First-principles data

Calculations on Ga₂MoSbO₈ [Cmmm, no. 65] with HSE06 (remark: not the ground state) yield a maximum local spin moment of 0.892 μ_B.
With LDA, we obtain for the Ga₃Ru₂Ca(1 1 0) surface [Cmcm, no. 63] (d_slab = 12.1 Å) a calculated Eg of 0.00 eV.
With rVV10, we obtain for W₄NbS₅Se₅ [Cm, no. 8] a DOS near EF (about ±0.4 eV) of 0.276 states/eV per atom.
With r²SCAN, we obtain for As replacing S (site 3 of 7) in W₃TaS₇Te [P3m1, no. 156] (site fraction 1/28) a DOS near EF (about ±0.4 eV) of 0.275 states/eV per atom.
Calculations on the Cu₂AgPt(1 1 0) surface [P4/mmm, no. 123] (d_slab = 7.9 Å) with EV93 yield a calculated Eg of 0.00 eV.
Calculations on a nanosheet of InBiSb₂Se₆ [Cm, no. 8] (number of layers: 1) with SCAN+rVV10 (remark: doubtful) yield an ionization energy of 5.61 eV.
Calculations on a nanosheet of Sc₄C₂F₃ [P3̄m1, no. 164] (2 ML) with rVV10 yield a calculated Eg of 0.00 eV.
Calculations on CrCs₃F₆ [Fm3̄m, no. 225] with DD-RSH-CAM yield a net magnetic moment μ of 0.30 μB/atom.
Calculations on SnAgScS₄ [Imma, no. 74] with MACE-MPA-0+D3(BJ) (machine-learned potential) yield an average volume per atom of 21.7 A^3/atom.
Calculations on AgInSe2 [C2/m] with PET-OMAD-S (machine-learned potential) yield an average volume per atom of 21.7 A^3/atom. In the lab, AgInSe2 (I-42d) shows a volume of 27.00 Å³/atom (diffraction).
Calculations on the (110) surface of V5Cr3 [P4/mmm] (8.2 Å film) with PBEsol yield a DOS near EF (about ±0.2 eV) of 1.111 states/eV per atom.
With HSE06, we obtain for Fe substituting for Ge (site 2 of 2) in SnGe3O8 [C2/m] (1 in 9) (remark: doubtful: two programs disagree under PBEsol) a substitutional energy of 1.81 eV.